Calculated properties

Q: What does LDA give for orthorhombic PdPtSi2 in Pmn2_1?
A: The crystallographic density Dx is 10.20 g/cm³ and the mean nearest-neighbour distance is 2.412 Å.

Q: What does PBE+D3 give for AuBr in I41/amd (at 4 GPa)?
A: The hole effective mass mh* harmonically averaged over directions is 0.335 m₀.

Task: estimate the r²SCAN result for WMoN2 in P3m1 (+3% biaxial strain in the (0001) plane).
Answer: lattice parameter a 2.933 Å, c 22.61 Å, crystallographic density Dx 12.13 g/cm³, mean nearest-neighbour distance 2.182 Å, shortest N–neighbor distance in the first coordination shell 2.149 Å and maximum first-shell bond length around nitrogen 2.273 Å

Task: estimate the PET-OMat-S (machine-learned potential) result for SrZn2Si2 in P-3m1.
Answer: average volume per atom 22.2 A^3/atom

Task: estimate the GFN1-xTB (tight binding) result for trigonal As2Ga3P in P3m1.
Answer: C44 27.28 GPa, VRH Poisson's ratio 0.289, Vickers hardness predicted by an empirical model 4.478 GPa, polycrystalline longitudinal sound velocity 4.665 km/s, polycrystalline transverse sound velocity 2.542 km/s and Debye temperature from elastic constants 294.6 K

Q: What does TPSS give for Pb4SeTe3 in R3m?
A: The calculated bandgap energy is 0.48 eV.

Task: estimate the PBEsol result for orthorhombic AlIn2PSb2 in Imm2.
Answer: enthalpy of formation -0.12 eV per atom

Task: estimate the PBE+D3(BJ) result for monoclinic S2Se in C2 (P1-ordered, unlike-pair fraction 67%).
Answer: average volume per atom 23.7 A^3/atom

Task: estimate the PBE0@PBE result for rhombohedral BiCl6Li in R-3.
Answer: calculated bandgap energy 2.45 eV

Q: What does PBEsol give for CoMnP in Pnma?
A: The density of states N(E) averaged over approximately EF ± 0.4 eV is 0.541 states/eV per atom, the maximum spin magnetic moment on a single atom is 2.578 Bohr magnetons and the total energy with respect to the P-62m structure is -34.54 meV atom⁻¹.

Q: What does PBE give for trigonal Cd2S3Zn in P3m1?
A: The enthalpy of formation is -0.66 eV per atom.

Q: What does PBEsol+D3 give for monoclinic Cl4MgZn in C2/m?
A: The enthalpy of formation is -1.71 eV per atom.

Task: estimate the LDA result for hexagonal AsK3 in P6_3/mmc (at the lattice parameters of K3P).
Answer: C44 7.29 GPa, VRH Poisson's ratio 0.300, polycrystalline longitudinal sound velocity 3.877 km/s, polycrystalline transverse sound velocity 2.071 km/s and Debye temperature from elastic constants 217.6 K

Task: estimate the PBE result for orthorhombic O4SiZr in C222_1.
Answer: CBM effective mass 0.79 m₀

Q: What does PBE+D3(BJ) give for 3R-WS2 in R3m (at 1.5 GPa)?
A: The average volume per atom is 16.9 A^3/atom.
In the lab, WS2 (R3m) at ambient pressure shows a volume of 17.74 Å³/atom (diffraction).

Q: What does HSE06@PBE give for a 2D form of S2Se4Sn3 (uniaxial ΔL/L0 = +1% along the in-plane direction orthogonal to a shortest lattice vector)?
A: The IP is 6.79 eV.